Simulation summary

r²SCAN+rVV10 run on 3R-niobium disulfide (R3m), 2D form, 1 ML finished: near-Fermi-level density of states (DOS, window half-width ≈ 0.2 eV) = 0.837 states/eV per atom
SevenNet-0 (machine-learned potential) run on Sr2HfSnO6 (I4/m) finished: atomic volume = 14 Å3/atom
PBEsol run on BaHCl (barium hydride chloride), (100)-cut slab, with a thickness of about 9 Å finished: E_vac − E_VBM = 4.8 eV
HSEsol run on tetragonal lead titanate, lead-site bismuth, doped with 12.5% bismuth (remark: doubtful: the moment doesn't fit the electron count, so bands are partly filled on this k-mesh) finished: calculated maximum gap around the Fermi energy = 2.631 eV, calculated gap between the highest occupied and lowest unoccupied levels = 0.000 eV, total magnetization of the cell = 0.511 μ_B, maximum atom-resolved spin moment = 0.113 μ_B
PBE run on GeO2 (germanium dioxide) (P6_3/mmc) finished: atomic volume = 21 Å3/atom [lab value: GeO2 (P42/mnm): volume = 9.20 Å³/atom (diffraction)]
revPBE run on LiPdGa2 (Fm-3m), Pb substituting for Ga, 1 in 16 (remark: doubtful: it includes the strain energy of another functional's geometry) finished: substitutional energy = 1.1 eV
PBEsol run on ZnY2S4 (Fd-3m) finished: bulk modulus = 73 GPa
optB88-vdW run on Hf3Zr3C4N2 (P321) finished: near-Fermi-level density of states (DOS, window half-width ≈ 0.4 eV) = 0.291 states/eV per atom
LDA run on IrRuSi2 (P4/mmm) finished: near-Fermi-level density of states (DOS, window half-width ≈ 0.4 eV) = 0.640 states/eV per atom
LDA run on Y2Sc3N5 (C2/m), (100) surface, 19.0 Å film finished: calculated minimum vertical band gap = 0.355 eV
PBEsol0 run on PbGeCl4 (C2/m) finished: calculated bandgap = 4.6 eV
rSCAN run on SnSi2N4 (P21/m) finished: average electron effective mass = 0.41 m₀
LDA run on Pt3Ge (C2/m), (010) facet, film 11.7 angstroms in thickness finished: electron work function = 5.6 eV
r2SCAN run on marcasite-type FeSe2 (Pnnm), (010) surface, 11.6 Å film (remark: doubtful) finished: calculated minimum vertical band gap = 0.442 eV
r2SCAN run on PdCoIr2Si8 (Cmmm), Cu substituting for Ir, 1 in 4 finished: near-Fermi-level density of states (DOS, window half-width ≈ 0.4 eV) = 0.207 states/eV per atom
PBEsol run on MoTiN (Imma), (100) facet, film 8.3 angstroms in thickness finished: mean distance to the closest neighbouring atom = 2.010 Å, separation of the film's two opposite outermost atomic planes = 6.476 Å, shortest interatomic distance = 1.923 Å